DFT results

Calculations on PtIrRuMo3 [Amm2] (uniaxial strain ε = +2.4% along [001]) with PET-OMat-S (machine-learned potential) yield an average volume per atom of 15.2 Å3/atom. With r2SCAN-L, we obtain for PtTi2Se6 [C2/m] (P = 4.5 GPa) an average DOS within approximately ±0.2 eV of the Fermi level of 0.147 states/eV per atom. As measured, unstrained Mg2PN3 (Cmc21) has a volume of 10.87 Å³/atom (diffraction). Calculations on wurtzite-derived Mg2PN3 (uniaxial strain ε = -2.4% along [010]) with DFT (PBEsol) yield an average volume per atom of 10.7 Å3/atom. With rigid-ion Morse (force field), we obtain for CaZrO3 [R-3c] a minimum optical phonon frequency ω_min at the Γ point (imaginary modes negative) of -102.5 cm⁻¹. In the lab, unstrained HgSe (F-43m) shows a band gap of 0.0 eV (zero-gap material). Calculations on HgSe [P3221] (+2.4% strain along the [1-100] axis, no transverse cell relaxation) with DFT-LDA yield a calculated VBM–CBM gap of 1.24 eV. Calculations on HfSi6C3Ge4 [Cm] with DFT (PBEsol) yield an average DOS within approximately ±0.4 eV of the Fermi level of 0.229 states/eV per atom. Calculations on Mo2CrO8 [P-3m1] with N12-SX yield a total magnetic moment per atom of 0.18 μ_B/atom. Experimentally, C9H5F3MoO3 (P1) at ambient pressure has a highest zone-centre phonon of 3126 cm⁻¹ (ATR infrared spectroscopy). Calculations on C9H5F3MoO3 [P1] (P = 8 GPa) with rVV10 (remark: without LO-TO splitting) yield a top zone-centre optical mode of 3283 cm⁻¹. With r2SCAN meta-GGA, we obtain for vacancy-ordered double perovskite OsK2Br6 (uniaxial strain ε = +2% along [111]) a total magnetic moment per atom of 0.22 μ_B/atom. With r2SCAN meta-GGA, we obtain for ordered Ta0.5Nb0.5S2 [R3m] an average DOS within approximately ±0.2 eV of the Fermi level of 0.607 states/eV per atom. With HISS, we obtain for TiMnAgSe4 [Imma] a total magnetic moment per atom of 0.00 μ_B/atom. With DFT (PBEsol), we obtain for Pt3Fe8Mn [P2/m] (remark: not the ground state; without LO-TO splitting) a top zone-centre optical mode of 293 cm⁻¹. With HSE06+D3(BJ), we obtain for VCl3 [C2/c] (at 2 GPa) a maximum site-projected spin moment of 1.915 Bohr magnetons. Calculations on TaTi2MgO6 [R3] (biaxially strained by +1.6% in the (0001) plane) with r2SCAN meta-GGA (remark: doubtful: the average over energy may be far from the value at the Fermi level itself, and can even change the other way) yield an average DOS within approximately ±0.2 eV of the Fermi level of 0.434 states/eV per atom. Calculations on RuBa2LiO6 [Fm-3m] with DFT-LDA yield a ΔEf of -2.34 eV atom⁻¹. With r2SCAN meta-GGA, we obtain for CuBa2LiAs2 [P-6m2] an average volume per atom of 26.3 Å3/atom.